Computed values

Compound; Space group; Case; observed; Functional; Remark; Result
Ca5Bi2O2; P4/mmm; +3.6% biaxial strain in the (001) plane; -; GGA-PBEsol; -; "median energy of the optical transitions 3.401 eV; energy relative to the unstrained cell 22.06 meV/atom; mean in-plane stress, positive in tension 4.037 GPa"
L10 TiRh; -; [001] axis strained by +3%, remaining dimensions unchanged; -; GGA-PBEsol; -; "mean Fermi velocity 3.504 10⁵ m/s; energy relative to the unstrained cell 10.40 meV/atom; uniaxial stress, positive in tension 8.180 GPa"
Cs2MgCdAg2S4; C222; -; -; AM05; doubtful; hole mass (harmonic mean over directions) 1.054 m_e
Na3MoO4; I-42m; -; -; TASK; -; net magnetic moment 0.1 μB/atom
rhombohedral PbSnHg2Se4; R3m, No. 160; -; -; HSE; -; calculated band gap 0.0 eV
tetragonal Rb2CdTiO4; I-4, No. 82; -; -; GGA-PBEsol; -; bulk modulus 45 GPa
CuBiO2; Immm; -; -; r2SCAN+rVV10; -; volume 16 Å³/atom
cubic V6RuCo; Pm-3, No. 200; [001] axis strained by +1%, remaining dimensions unchanged; -; GGA-PBEsol; -; calculated band gap 0.0 eV
AgAlTe2; I-42d; +1.5% biaxial strain in the (100) plane; unstrained AgAlTe2 (I-42d): volume = 29.31 Å³/atom (diffraction); PET-MAD-S 1.6+D3(BJ) (machine-learned potential); -; volume 30 Å³/atom
tetragonal Ca3In2O5Se; P4/mmm, No. 123; -; -; SevenNet-0 (machine-learned potential); -; lowest optical phonon at the zone centre (negative if imaginary) -184.4 cm⁻¹
tetragonal Ti2Co2Cu2PbAl; P-4m2, No. 115; -; -; r2SCAN+rVV10; -; density of states within about 0.2 eV of the Fermi level 0.575 states/eV per atom
rhombohedral SrCaS2O8; R-3, No. 148; [0001] axis strained uniaxially by +1.6%; -; MVS; -; mean electron effective mass 0.50 m_e
CaPb2Te3; Immm; on the lattice of CaSn2Te3; -; MACE-MPA-0 (machine-learned potential); -; bulk modulus 45 GPa
chalcopyrite AgGaS2; -; +0.8% equibiaxial strain in (110); unstrained AgGaS2 (I-42d): volume = 21.15 Å³/atom (diffraction); PET-OMat-S (machine-learned potential); -; volume 22 Å³/atom
Cr7Ru; I4/mmm; -; -; MACE-MPA-0 (machine-learned potential); without LO-TO splitting; highest zone-center phonon frequency 287 cm-1
tetragonal Sr2Pd4As3Sb; P-4m2, No. 115; -; -; r²SCAN; -; "lattice constant a 4.476 Å; lattice constant c 10.40 Å; density 7.551 g/cm³; mean distance to the nearest neighbour 2.713 Å"